Computed values

PtNi3Al4 (Cmmm), (100) surface, 5.8 Å film
functional: r²SCAN
density of states within about 0.2 eV of the Fermi level: 0.471 states/eV per atom

rutile O2V (100), t_film = 6.9 Å
functional: GGA-PBE
density of states within about 0.2 eV of the Fermi level: 0.415 states/eV per atom
spin polarisation near the Fermi level: 95.46 %
largest spin moment on one atom: 1.486 μB

cotunnite (PbCl2) (Pnma), (010) surface, 6.7 Å film
functional: GGA-PBEsol
calculated band gap: 2.70 eV
measured: bulk PbCl2 (orthorhombic, Pnma): band gap 4.88 eV (298 K)

CN2Ti2V (P3m1, #156)
functional: SevenNet-l3i5 (machine-learned potential)
energy of formation: -1.29 eV/atom

lanthanum yttrium oxide LaY3O6 (P3m1, #156), (11-20) facet, t_film = 3.7 Å
functional: GGA-PBEsol
ionization energy: 4.52 eV

intermetallic LiLaIn3Ga3 (P-4m2, #115)
functional: GGA-PBE
density of states within about 0.4 eV of the Fermi level: 0.430 states/eV per atom

monoclinic GaTe
functional: r2SCAN+D3(BJ)
volume: 30.4 Å³/atom
measured: volume 29.94 Å³/atom (diffraction)

intermetallic AgCd (110) (Pm-3m, #221), t_film = 9.4 Å
functional: r²SCAN
surface energy: 0.78 J/m2

simple cubic Ge (Pm-3m, #221)
functional: SevenNet-0 (machine-learned potential)
volume: 19.5 Å³/atom
measured: Ge (Fd-3m): volume 22.63 Å³/atom (diffraction)

1T-Se2Ti, sheet, 1 ML
functional: SevenNet-0 (machine-learned potential)
remark: doubtful: it includes the strain energy of another functional's geometry
energy of formation: -1.14 eV/atom

cobalt carbide Co2C (Pnnm, #58), (001) facet, t_film = 4.2 Å
functional: RPBE
remark: doubtful: it includes the strain energy of another functional's geometry
surface energy: 3.17 J/m2

lithium lanthanum ruthenium oxide LiLa2RuO6 (P21/c, #14), (010) facet, t_film = 5.8 Å
functional: GGA-PBE
remark: not the ground state
electron affinity: 4.18 eV

intermetallic Ni2AgSn (110) (Fm-3m, #225), t_film = 8.6 Å
functional: BLYP
density of states within about 0.2 eV of the Fermi level: 0.589 states/eV per atom

CNZr4 (Cmmm, #65), neutral nitrogen-on-carbon antisite defect, 24-atom supercell, elemental reference states
functional: GGA-PBE
remark: doubtful: it includes the strain energy of another functional's geometry
defect formation energy: -2.28 eV

MgZnO2 (R-3m), neutral Zn vacancy, under -3% of biaxial strain in the (0001) plane ({111} on the underlying cubic axes), 28-atom cell
functional: GGA-PBEsol
mean outward shift of the defect site's first shell of neighbours: 0.110 Å
largest shift of a host atom: 0.114 Å

L12 AlCu3
functional: PET-OMat-S (machine-learned potential)
volume: 12.4 Å³/atom